| crystal | symmetry | case | functional | remark | result | lab value |
|---|---|---|---|---|---|---|
| HNiTe2 | Pmn21 | - | rev-vdW-DF2 | doubtful | Im(ñ) at 589 nm 2.586 | - |
| Cd5 Pd4 | C2/m | - | DFT (PBEsol) | - | reflectivity R(λ = 589 nm) 64.94 %; index of refraction at 589 nm 1.316; Im(ñ) at 589 nm 3.107; index of refraction at 193 nm 1.034; Im(ñ) at 193 nm 1.648 | - |
| Cr2 Cu1 Pt1 | P4/mmm | - | EV93 | - | magnetic moment per atom 0.00 μ_B/atom | - |
| post-perovskite MgGeO3 | Cmcm | under biaxial strain of -1% in the (001) plane | optB88-vdW | - | directionally averaged hole effective mass (harmonic mean) 1.742 m₀ | - |
| Cl5 Na2 Tl1 | I4mm | - | DFT-LDA | without LO-TO splitting | highest Γ-point phonon frequency 287 cm^-1 | - |
| Hf3 Rh4 Si4 Ti1 | Cc | - | HSE06 hybrid DFT | - | computed electronic band gap 0.00 eV | - |
| Al3 Hf2 Ti2 | P6/mmm | uniaxial strain ∥ [1-100]: +3% | r2SCAN meta-GGA | - | unit-cell edge length a 5.356 Å; unit cell dimension c 5.121 Å; density 7.088 g/cc; ⟨dNN⟩ 2.663 Å; smallest first-neighbour distance of aluminum 2.610 Å; longest Al bond length in the first coordination shell 3.006 Å | - |
| O1 Sc2 Ti1 | P63/mmc | - | DFT (PBEsol) | - | E_form -1.50 eV atom⁻¹ | - |
| Al4 O12 Ti2 Zr1 | R-3 | uniaxial strain ∥ [11-20]: +3% | HSE06 hybrid DFT | - | computed electronic band gap 4.62 eV | - |
| Al2 La1 O6 Sc1 | P4/mmm | pressurized to 9 GPa | r2SCAN+rVV10 | - | directionally averaged hole effective mass (harmonic mean) 0.843 m₀ | - |
| Li3 Np1 S4 | Fmmm | - | SevenNet-l3i5 (machine-learned potential) | - | volume per atom 18.4 Å3/atom | - |
| Al3 Fe2 | P-3m1 | - | DFT-LDA | not the ground state; doubtful | G_VRH 58.73 GPa; polycrystalline Young's modulus (Hill) 144.2 GPa; elastic modulus C11 167.9 GPa; elastic modulus C12 80.02 GPa; elastic modulus C13 8.22 GPa; elastic modulus C33 265.7 GPa | - |
| Ga3 Mn2 | P-3m1 | under biaxial strain of -2.4% in the (0001) plane | DFT-LDA | - | average DOS within approximately ±0.2 eV of the Fermi level 0.544 states/eV per atom; spin polarisation in the vicinity of the Fermi level 21.17 %; maximum local spin moment 1.323 μB; E_MCA (positive: easy axis, negative: easy plane) 0.011 meV/atom; magnetocrystalline anisotropy energy density (positive for an easy axis) 0.136 MJ/m³; orbital magnetic moment of the most magnetic element 0.030 μB | - |
| In2Cu2BiSb | P-4m2 | at 4 GPa | r2SCAN meta-GGA | - | volume per atom 21.8 Å3/atom | - |
| La1 N2 O1 Ta1 | P3221 | - | DFT (PBEsol) | - | Im(ñ) at 193 nm 1.470 | - |
| Lu4CO3 | Cmmm | -3% biaxial strain in the (001) plane | DFT (PBEsol) | - | computed electronic band gap 0.00 eV | - |
| PdCu4In3 | P3m1 | - | DFT (PBEsol) | - | E_form 0.17 eV atom⁻¹ | - |
| Al3 Mo4 Nb1 | P4/mmm | under biaxial strain of -0.5% in the (100) plane | DFT-LDA | - | average DOS within approximately ±0.2 eV of the Fermi level 0.589 states/eV per atom | - |
| Cd3Lu4Ga | P4/mmm | - | PET-OMAD-S (machine-learned potential) | - | elastic modulus C44 45.29 GPa; νH 0.330; polycrystalline longitudinal sound velocity 3.204 km s⁻¹; S-wave velocity of the polycrystalline material 1.613 km s⁻¹; elastic-constant Debye temperature TD 190.0 K | - |
| Hf2 N1 Pd1 | Cmcm | - | optB88-vdW | - | average DOS within approximately ±0.2 eV of the Fermi level 0.659 states/eV per atom | - |
| Al1 Si1 Ta1 | P3112 | - | HSE06 hybrid DFT | - | average DOS within approximately ±0.2 eV of the Fermi level 0.311 states/eV per atom; G_VRH 110.3 GPa; polycrystalline Young's modulus (Hill) 271.8 GPa; elastic modulus C11 326.0 GPa; elastic modulus C12 67.54 GPa; elastic modulus C13 81.70 GPa | - |
| C11H24Cl6In2Te2 | P-1 | - | PBEsol+D3(BJ) | - | computed electronic band gap 3.48 eV | - |
| As2 In4 N1 Sb1 | R3m | - | MACE-MPA-0 (machine-learned potential) | - | volume per atom 27.4 Å3/atom | - |
| C2 Cu1 V5 | Immm | - | DFT (PBEsol) | - | average DOS within approximately ±0.2 eV of the Fermi level 0.758 states/eV per atom | - |
| S1 Se3 Si1 Sn2 | Cm | 56% unlike-species pairs, Cm ordering | DFT (PBEsol) | - | volume per atom 27.9 Å3/atom | - |
| Au1 Hg1 Sc1 | P-62m | - | HISS | - | computed electronic band gap 0.00 eV | - |
| Al2 As5 B2 In1 | P1 | 37% unlike-species pairs, Cm ordering | HSE06 hybrid DFT | - | volume per atom 19.7 Å3/atom | - |
| Au1 Br6 Cu1 | R-3 | biaxially strained by -3% in the (0001) plane, cell otherwise fixed | GAM | - | computed electronic band gap 0.00 eV | - |
| B1 Ga1 N2 | P-6m2 | - | rev-vdW-DF2 | - | volume per atom 12.7 Å3/atom | - |
| Mn2AlB2 MAB phase | - | uniaxial strain ∥ [001]: -1% | CHGNet 0.3.0 (machine-learned potential) | - | volume per atom 9.2 Å3/atom | unstrained Mn2AlB2 (Cmmm): volume = 9.35 Å³/atom (diffraction) |
| Al1 Co1 Ir1 Mn1 | P4/nmm | - | DFT (PBEsol) | - | volume per atom 12.5 Å3/atom | - |
| As3 Ga1 In3 P1 | P4/mmm | under biaxial strain of -2.4% in the (001) plane | r2SCAN meta-GGA | - | average DOS within approximately ±0.2 eV of the Fermi level 0.489 states/eV per atom; strain-induced change in total energy 13.82 meV/atom; avg. in-plane stress (+ = tension) -4.440 GPa | - |